## RhAu3Zn4 in P4/mmm, #123
r²SCAN results
free-carrier plasma energy without interband screening: 6.86 eV
lowest unscreened intraband plasma energy over electric-field directions: 5.79 eV
−ε1/ε2 at 633 nm: 1.2
fraction of incident sunlight absorbed by an opaque specimen: 24 %
VLT (10 nm film): 32 %
width of the photon-energy range with hyperbolic dispersion: 0.00 eV

## HfZrCSb in P63mc, #186
r²SCAN results
free-carrier plasma energy without interband screening: 4.99 eV
lowest unscreened intraband plasma energy over electric-field directions: 4.08 eV
lowest plasmon excitation energy: 18.60 eV
−ε1/ε2 at 633 nm: 0.29
fraction of incident sunlight absorbed by an opaque specimen: 43 %
VLT (10 nm film): 33 %

## Pt2Te3 in R-3m, #166
r2SCAN+rVV10 results
free-carrier plasma energy without interband screening: 3.59 eV
lowest unscreened intraband plasma energy over electric-field directions: 2.32 eV
lowest plasmon excitation energy: 19.51 eV
−ε1/ε2 at 633 nm: 0.31
fraction of incident sunlight absorbed by an opaque specimen: 35 %
VLT (10 nm film): 20 %

## Y3RhIn2Al3 in P-62m, #189
r²SCAN results
free-carrier plasma energy without interband screening: 3.10 eV
lowest unscreened intraband plasma energy over electric-field directions: 2.90 eV
lowest plasmon excitation energy: 13.57 eV
fraction of incident sunlight absorbed by an opaque specimen: 48 %
VLT (10 nm film): 27 %
width of the photon-energy range with hyperbolic dispersion: 0.00 eV

## MgGa6 in P4/nbm
r²SCAN results
free-carrier plasma energy without interband screening: 5.68 eV
lowest unscreened intraband plasma energy over electric-field directions: 4.74 eV
lowest plasmon excitation energy: 13.65 eV
−ε1/ε2 at 633 nm: 0.56
fraction of incident sunlight absorbed by an opaque specimen: 24 %
VLT (10 nm film): 7 %

## Au3InGaSb in P21/m, #11
r²SCAN results
free-carrier plasma energy without interband screening: 6.05 eV
lowest unscreened intraband plasma energy over electric-field directions: 4.70 eV
lowest plasmon excitation energy: 11.66 eV
−ε1/ε2 at 633 nm: 1.1
fraction of incident sunlight absorbed by an opaque specimen: 21 %
VLT (10 nm film): 18 %

## RuRh2Al3 in P4/mmm
r²SCAN results
free-carrier plasma energy without interband screening: 4.99 eV
lowest unscreened intraband plasma energy over electric-field directions: 4.72 eV
lowest plasmon excitation energy: 20.66 eV
fraction of incident sunlight absorbed by an opaque specimen: 45 %
VLT (10 nm film): 33 %
width of the photon-energy range with hyperbolic dispersion: 0.00 eV

## MgAg4Zn2 in I4/mmm
r²SCAN results
free-carrier plasma energy without interband screening: 7.59 eV
lowest unscreened intraband plasma energy over electric-field directions: 7.50 eV
lowest plasmon excitation energy: 7.95 eV
−ε1/ε2 at 633 nm: 1.5
fraction of incident sunlight absorbed by an opaque specimen: 17 %
VLT (10 nm film): 24 %

## Y3Ni2Ga9 in Immm
r²SCAN results
free-carrier plasma energy without interband screening: 4.00 eV
lowest unscreened intraband plasma energy over electric-field directions: 2.69 eV
lowest plasmon excitation energy: 14.47 eV
fraction of incident sunlight absorbed by an opaque specimen: 42 %
VLT (10 nm film): 18 %
width of the photon-energy range with hyperbolic dispersion: 0.00 eV

## NaYbSe2 in R-3m, #166
r²SCAN results
free-carrier plasma energy without interband screening: 1.42 eV
lowest plasmon excitation energy: 14.83 eV
fraction of incident sunlight absorbed by an opaque specimen: 81 %
VLT (10 nm film): 92 %
average imaginary part of the interband relative permittivity (800–2500 nm): 4.9

## PaPu2Zn6 in R-3m
r²SCAN results
free-carrier plasma energy without interband screening: 3.02 eV
lowest unscreened intraband plasma energy over electric-field directions: 2.55 eV
lowest plasmon excitation energy: 14.07 eV
−ε1/ε2 at 633 nm: 0.10
fraction of incident sunlight absorbed by an opaque specimen: 38 %
VLT (10 nm film): 15 %

## ScIr2Si2 in P4/nmm, #129
r²SCAN results
free-carrier plasma energy without interband screening: 3.97 eV
lowest unscreened intraband plasma energy over electric-field directions: 2.38 eV
lowest plasmon excitation energy: 21.31 eV
fraction of incident sunlight absorbed by an opaque specimen: 45 %
VLT (10 nm film): 28 %
width of the photon-energy range with hyperbolic dispersion: 0.00 eV

## BaSrSn2Bi in Imm2, #44
r2SCAN+rVV10 results
free-carrier plasma energy without interband screening: 2.62 eV
lowest unscreened intraband plasma energy over electric-field directions: 2.45 eV
lowest plasmon excitation energy: 10.46 eV
fraction of incident sunlight absorbed by an opaque specimen: 58 %
VLT (10 nm film): 34 %
width of the photon-energy range with hyperbolic dispersion: 0.00 eV

## Ta4BTe8 in Pbam, #55
r2SCAN+rVV10 results
free-carrier plasma energy without interband screening: 1.90 eV
lowest unscreened intraband plasma energy over electric-field directions: 0.80 eV
lowest plasmon excitation energy: 19.48 eV
fraction of incident sunlight absorbed by an opaque specimen: 58 %
VLT (10 nm film): 37 %
width of the photon-energy range with hyperbolic dispersion: 0.00 eV

## Hf2Ta2AlC3 in P63/mmc, #194
r²SCAN results
free-carrier plasma energy without interband screening: 3.18 eV
lowest unscreened intraband plasma energy over electric-field directions: 1.75 eV
lowest plasmon excitation energy: 21.53 eV
fraction of incident sunlight absorbed by an opaque specimen: 49 %
VLT (10 nm film): 24 %
width of the photon-energy range with hyperbolic dispersion: 0.00 eV

## Y2IrAu in P4/mmm, #123
r²SCAN results
free-carrier plasma energy without interband screening: 6.17 eV
lowest unscreened intraband plasma energy over electric-field directions: 6.07 eV
lowest plasmon excitation energy: 12.13 eV
−ε1/ε2 at 633 nm: 0.44
fraction of incident sunlight absorbed by an opaque specimen: 38 %
VLT (10 nm film): 48 %

## Ir2GeSi in P21/m, #11
r²SCAN results
free-carrier plasma energy without interband screening: 4.50 eV
lowest unscreened intraband plasma energy over electric-field directions: 2.66 eV
lowest plasmon excitation energy: 21.71 eV
fraction of incident sunlight absorbed by an opaque specimen: 53 %
VLT (10 nm film): 35 %
width of the photon-energy range with hyperbolic dispersion: 0.36 eV

## ErNiGa4 in Cmcm, #63
r²SCAN results
free-carrier plasma energy without interband screening: 4.88 eV
lowest unscreened intraband plasma energy over electric-field directions: 3.68 eV
lowest plasmon excitation energy: 14.73 eV
−ε1/ε2 at 633 nm: 0.11
fraction of incident sunlight absorbed by an opaque specimen: 36 %
VLT (10 nm film): 16 %

## La2Mg4NiRu in Amm2, #38
r²SCAN results
free-carrier plasma energy without interband screening: 2.68 eV
lowest unscreened intraband plasma energy over electric-field directions: 2.39 eV
lowest plasmon excitation energy: 11.90 eV
−ε1/ε2 at 633 nm: 0.14
fraction of incident sunlight absorbed by an opaque specimen: 40 %
VLT (10 nm film): 22 %

## Pt3GaO8 in R-3m, #166
r2SCAN+rVV10 results
free-carrier plasma energy without interband screening: 0.98 eV
lowest unscreened intraband plasma energy over electric-field directions: 0.53 eV
lowest plasmon excitation energy: 9.52 eV
fraction of incident sunlight absorbed by an opaque specimen: 80 %
VLT (10 nm film): 84 %
width of the photon-energy range with hyperbolic dispersion: 0.00 eV

## TaPt2Se3 in P21/m, #11
r2SCAN+rVV10 results
free-carrier plasma energy without interband screening: 2.44 eV
lowest unscreened intraband plasma energy over electric-field directions: 1.11 eV
lowest plasmon excitation energy: 19.40 eV
fraction of incident sunlight absorbed by an opaque specimen: 59 %
VLT (10 nm film): 35 %
width of the photon-energy range with hyperbolic dispersion: 0.08 eV

## Ir3AuZn4 in I4/mmm, #139
r²SCAN results
free-carrier plasma energy without interband screening: 5.71 eV
lowest unscreened intraband plasma energy over electric-field directions: 5.45 eV
lowest plasmon excitation energy: 19.29 eV
−ε1/ε2 at 633 nm: 0.22
fraction of incident sunlight absorbed by an opaque specimen: 39 %
VLT (10 nm film): 25 %

## CeNi4Cd in F-43m, #216
r²SCAN results
free-carrier plasma energy without interband screening: 1.56 eV
lowest plasmon excitation energy: 9.27 eV
−ε1/ε2 at 633 nm: 0.11
fraction of incident sunlight absorbed by an opaque specimen: 39 %
VLT (10 nm film): 19 %
average imaginary part of the interband relative permittivity (800–2500 nm): 52

## fcc yttrium dihydride
r²SCAN results
free-carrier plasma energy without interband screening: 4.74 eV
lowest plasmon excitation energy: 1.67 eV
interband absorption onset energy: 2.03 eV
optical transparency window width ΔE above the plasmon: 0.36 eV
fraction of incident sunlight absorbed by an opaque specimen: 49 %
VLT (10 nm film): 67 %
expt.: YH2 (Fm-3m): plasma energy 4.45 eV (film, ellipsometry)